First-principles data

crystal & space group & system & functional & result & observed \\
\hline
ordered Sn0.5Ge0.5Se0.5Te0.5 & Pmn2_1 & +1.5% uniaxial strain along [100] & PBE+SOC & calculated smallest direct gap 0.437 eV & - \\
LiAlO2 & R-3m & - & DFT-LDA & volume 9.5 Å³/atom & LiAlO2 (P41212): volume 10.43 Å³/atom (345 K, diffraction) \\
Ge & - & freestanding sheet & PBE+D3(BJ) & work function 4.70 eV & - \\
ordered Mg0.5Zn0.5SiN2 & Pc & -1% biaxial strain in the (001) plane & DFT (PBE) & lattice constant a 5.003 Å; lattice constant b 5.239 Å; lattice constant c 8.156 Å; density 3.966 g/cm³; mean distance to the nearest neighbour 1.827 Å; shortest distance from Zn to its first shell of neighbours 2.058 Å & - \\
Y2HfTiO7 & Cm & - & SevenNet-l3i5+D3(BJ) (machine-learned potential) & bulk modulus 112 GPa & - \\
GeSi3O8 & Pmmm & -1.5% uniaxial strain along [001] & DFT (PBE) & mean electron effective mass 0.42 m_e & - \\
Nb6AlBi & Pm-3 & - & DFT (PBEsol) & density 9.203 g/cm³; mean distance to the nearest neighbour 2.618 Å; lattice constant a 5.231 Å; mean distance from the Bi site to its 12 nearest neighbours 2.947 Å & - \\
ordered InGa0.5Al0.5O3 & P-6m2 & - & DFT (PBEsol) & lowest optical phonon at the zone centre (negative if imaginary) 87.41 cm⁻¹; mean electronic relative permittivity 4.232; long-wavelength refractive index (mean over directions) 2.057; birefringence (extraordinary less ordinary index) -0.022 & - \\